Formula & Space group & Case & Functional & Remark & Result & expt. \\
\hline
NaO$_{6}$ScSi$_{2}$ & No. 15 & - & LDA & doubtful: it includes the strain energy of another functional's geometry & formation energy from the elements -3.3 eV per atom & - \\
ZrTe2O8 & - & sheet & HSE06@PBE & - & ionization potential (IP) 10.4 eV & - \\
rutile germanium oxide & No. 136 & at a pressure of 6 GPa & TPSS & - & volume per atom 10 Å³/atom & GeO2 (P42/mnm) at ambient pressure: volume = 9.26 Å³/atom (diffraction) \\
Cd$_{4}$S$_{3}$Te & No. 38 & (010) plane strained biaxially by +3% & PET-OMat-S (machine-learned potential) & - & total energy per atom referenced to zero strain 11.59 meV per atom; mean biaxial stress (tension positive) 2.200 GPa & - \\
WMo3S12 & - & sheet & PBEsol & - & workfunction 5.3 eV & - \\
In$_{2}$STe & No. 69 & - & PBEsol & - & formation energy from the elements -0.3 eV per atom & - \\
MoNbS$_{8}$W$_{2}$ & No. 156 & (0001) plane strained biaxially by -3% & PBE+D3(BJ) & - & unit cell dimension a 3.091 Å; unit-cell edge length c 24.27 Å; mass density 6.722 g/cm³; avg. NN distance r$_{NN}$ 2.400 Å; minimum first-shell coordination distance d$_{min}$ of Mo 2.387 Å; largest Mo–ligand distance in the first coordination shell 2.387 Å & - \\
BaSrZrNbO6 & F-43m & +0.8% biaxial strain in the (110) plane & PBEsol & - & mass density 6.039 g/cm³; avg. NN distance r$_{NN}$ 2.196 Å; minimum first-shell coordination distance d$_{min}$ of Sr 2.879 Å; largest Sr–ligand distance in the first coordination shell 2.928 Å; lattice strain Δd/d$_{0}$ of the (110) planes -0.638 % & - \\
O3-type sodium cobalt oxide & - & +1.6% [1$\bar{1}$00] uniaxial strain & PBEsol & - & volume per atom 9 Å³/atom & - \\
Co3Fe & Pm-3m & - & PBEsol & - & Debye temperature from elastic constants 495.9 K & - \\
SnO$_{2}$ (stannic oxide) & No. 137 & at a pressure of 2 GPa & PBE & - & unit cell dimension a 3.575 Å; unit-cell edge length c 5.466 Å; mass density 7.166 g/cm³; avg. NN distance r$_{NN}$ 2.038 Å; ⟨d⟩ from the Sn site to its 4 NNs 2.038 Å & SnO2 (P42/mnm) at ambient pressure: density = 7 g/cm³ (288 to 298 K) \\
Hf$_{3}$TiW$_{8}$ & No. 160 & -1.6% [0001] uniaxial strain & PBE & - & density of electronic states g(E) within roughly 0.4 eV on either side of the Fermi level 0.473 states/eV per atom; total energy per atom referenced to zero strain 4.152 meV per atom; σ (uniaxial, tension positive) -4.406 GPa & - \\
h-boron nitride & No. 194 & -1% [11$\bar{2}$0] uniaxial strain & r2SCAN & doubtful & hole effective mass m$_{h}$* harmonically averaged over directions 0.980 m_0 & - \\
LuGaO3 & P63/mmc & -0.8% biaxial strain in the (11-20) plane & PBE & doubtful & calculated lowest direct bandgap 2.841 eV & - \\
half-Heusler HfNiSi & - & - & r2SCAN & - & volume per atom 16 Å³/atom & - \\
D023 hafnium trialuminide & No. 139 & (110) plane strained biaxially by +2% & PBEsol & - & density of electronic states g(E) within roughly 0.2 eV on either side of the Fermi level 0.280 states/eV per atom; total energy per atom referenced to zero strain 10.87 meV per atom; mean biaxial stress (tension positive) 4.990 GPa & - \\
AlN$_{2}$Sc & No. 141 & - & optB86b-vdW & doubtful: it includes the strain energy of another functional's geometry & energy relative to the P3m1 phase -59.39 meV per atom & - \\
GeSi5N8 & I-4 & - & PET-OMat-S+D3(BJ) (machine-learned potential) & - & volume per atom 10 Å³/atom & - \\
Na$_{3}$SSe$_{5}$Y$_{3}$ & No. 8 & at a pressure of 1 GPa & PBEsol & - & lowest Γ-point phonon frequency excluding acoustic modes (imaginary reported as negative) 80.80 1/cm; mean high-frequency relative permittivity 6.168; orientationally averaged refractive index in the long-wavelength limit 2.484 & - \\
Nb6CoCu & Pm-3 & +0.8% uniaxial strain along [001] & PBEsol & - & calculated E$_{g}$ 0.0 eV & - \\
B$_{2}$NP & No. 160 & - & PET-MAD-S 1.6 (machine-learned potential) & - & incompressibility 227 GPa & - \\
MgNi$_{9}$Pr$_{2}$ & No. 160 & - & PBE & - & formation energy from the elements -0.3 eV per atom & - \\
HfZr2WBr12 & R-3m & - & LDA & - & mass density 4.626 g/cm³; avg. NN distance r$_{NN}$ 2.531 Å; unit cell dimension a 7.261 Å; unit-cell edge length c 35.47 Å; ⟨d⟩ from the Br site to its 2 NNs 2.567 Å & - \\
4H-zinc(II) selenide & - & - & PBEsol & doubtful & mean high-frequency relative permittivity 7.351; orientationally averaged refractive index in the long-wavelength limit 2.711 & ZnSe (F-43m): electronic permittivity = 5.9; ZnSe (cubic, F-43m): refractive index = 2.6 (single crystal, at 633 nm) \\